| crystal | symmetry | lab value | method | bulk modulus K [GPa] |
|---|---|---|---|---|
| L12 AuCu3 | Pm-3m | bulk modulus = 152 GPa | PBEsol | 171 |